First-principles data

* α-AgVO3: r²SCAN+U, harmonic minimum Γ-point optical phonon frequency using r2SCAN with a Hubbard U correction (imaginary modes negative) 37 1/cm, highest Γ-point phonon frequency without LO-TO splitting (r2SCAN+U) 911 1/cm, r2SCAN+U frequency of the lowest cell-doubling zone-boundary phonon (imaginary modes listed as negative) 22 1/cm, imaginary soft-mode frequency from r2SCAN with a Hubbard U correction (most negative value, 0 if none) 0 1/cm, maximum phonon frequency ω_max calculated with r²SCAN+U 947 1/cm, ⟨ωph⟩ (r2SCAN+U) 338 1/cm; vs observed: highest zone-centre phonon 930 cm⁻¹ (powder, ATR-FTIR)
* orthorhombic tungsten oxide (WO2) (space group Pna21, no. 33): r²SCAN+U, harmonic minimum Γ-point optical phonon frequency using r2SCAN with a Hubbard U correction (imaginary modes negative) 101 1/cm, highest Γ-point phonon frequency without LO-TO splitting (r2SCAN+U) 850 1/cm, r2SCAN+U frequency of the lowest cell-doubling zone-boundary phonon (imaginary modes listed as negative) 60 1/cm, imaginary soft-mode frequency from r2SCAN with a Hubbard U correction (most negative value, 0 if none) 0 1/cm, maximum phonon frequency ω_max calculated with r²SCAN+U 850 1/cm, ⟨ωph⟩ (r2SCAN+U) 407 1/cm
* CoHPO3·H2O (space group Ama2): harmonic phonons (r²SCAN+U+rVV10, with PBEsol+U's Born charges) minimum Γ-point optical phonon frequency using r2SCAN with a Hubbard U correction (imaginary modes negative) 125 1/cm, highest Γ-point phonon frequency without LO-TO splitting (r2SCAN+U) 3619 1/cm, r2SCAN+U frequency of the lowest cell-doubling zone-boundary phonon (imaginary modes listed as negative) -55 1/cm, imaginary soft-mode frequency from r2SCAN with a Hubbard U correction (most negative value, 0 if none) -55 1/cm, maximum phonon frequency ω_max calculated with r²SCAN+U 3647 1/cm